Computed values

## orthorhombic cesium nickel rhodium oxide (Cs4Ni3RhO8) (Amm2, #38)
DFT-r2SCAN results
volume per atom: 22.4 Å^3/atom

## rhombohedral Mn3Ni4Al intermetallic (R-3m, #166)
DFT-r2SCAN results
crystallographic density Dx: 7.24 g/cc
energy relative to competing phases: 15 meV/atom
E_coh: 4.37 eV per atom
total DOS at the Fermi energy: 0.70 per eV per atom

## orthorhombic sodium zinc nitride (NaZnN) (Cmme, #67)
r²SCANh results
heat of formation: -0.07 eV per atom

## orthorhombic lithium manganese chloride (LiMnCl4) (Fdd2, #43)
r²SCAN+U results
total magnetic moment per atom: 0.67 μB/atom

## orthorhombic potassium copper hafnium selenide (KCuHfSe3) (Cmcm, #63)
DFT-PBE results
heat of formation: -1.11 eV per atom

## layered Li2MnO3
DFT-r2SCAN results
heat of formation: -2.25 eV per atom
measured: formation enthalpy = -1230 kJ/mol (powder, quoted experimental value)

## cubic Gd3Au3Bi4 intermetallic (I-43d, #220)
r²SCAN+rVV10 results
heat of formation: -0.77 eV per atom

## orthorhombic Li2AgBi intermetallic (Cmcm, #63)
DFT-r2SCAN results
heat of formation: -0.37 eV per atom

## cubic BaFeO3 (Pm-3m)
r²SCAN+U+rVV10 results
total magnetic moment per atom: 0.80 μB/atom
measured: saturation moment per atom = 0.7 μB (cubic perovskite, powder, in a saturating field, magnetisation)

## hexagonal yttrium copper silicide (Y2CuSi3) (P6/mmm, #191)
DFT-r2SCAN results
crystallographic density Dx: 4.82 g/cc
energy relative to competing phases: 12 meV/atom
E_coh: 5.14 eV per atom
total DOS at the Fermi energy: 0.31 per eV per atom

## trigonal silver bromide (AgBr) (P-3m1, #164), ISPIN = 1
DFT-HSE06 results
calculated energy gap: 1.34 eV
measured: AgBr (Fm-3m): band gap = 2.68 eV (0 K, indirect)

## rhombohedral Eu3Cu2P2N (R-3m, #166), transition: Curie
the spins' linear response (PBE+U, then classical Monte Carlo) results
TC (linear response): 128 K

## rock-salt ScBi
DFT-r2SCAN results
volume per atom: 27.1 Å^3/atom

## triclinic lithium technetium oxide (Li3TcO5) (P-1, #2)
DFT-r2SCAN results
O Bader charge: -1.08 e

## cubic barium zirconium fluoride (BaZrF6) (Fm-3m, #225)
DFT-PBE results
crystallographic density Dx: 2.85 g/cc
energy relative to competing phases: -15 meV/atom
E_coh: 5.73 eV per atom

## Sc2PdAl3 (P63/mmc)
DFT-r2SCAN results
remark: the magnetic order is undecided
largest atomic magnetic moment: 0.31 μB
magnetic polarization J: 0.11 T
magnitude of the spin polarisation P at the Fermi energy: 49 %
ferromagnetic stabilization energy relative to the lowest competing magnetic order: 3 meV per magnetic atom

## perovskite-type RbNbO3 (Amm2, #38)
DFT-r2SCAN results
crystallographic density Dx: 5.45 g/cc
energy relative to competing phases: 28 meV/atom
E_coh: 5.84 eV per atom

## NaBeFeO3 (Cc)
r²SCAN+U results
calculated Eg (direct): 3.24 eV

## RbTaNiAs2 (I-4m2)
r²SCAN+rVV10 results
heat of formation: -0.56 eV per atom

## tetragonal barium palladium fluoride (BaPdF4) (P42/mmc, #131)
r²SCAN+rVV10 results
total magnetic moment per atom: 0.00 μB/atom

## rhombohedral Mg4Mn2As2Te3 (R-3m, #166), transition: Néel
r²SCAN linear response results
Curie-Weiss temperature from linear response: -1766 K

## NaBiTe2 (R-3m)
HSEsol results
heat of formation: -0.60 eV per atom

## monoclinic potassium manganese sulfide (K2Mn3S4) (C2/m, #12)
r²SCAN+rVV10 results
heat of formation: -1.26 eV per atom

## ErAuGe (P63mc)
DFT-PBE results
heat of formation: -0.82 eV per atom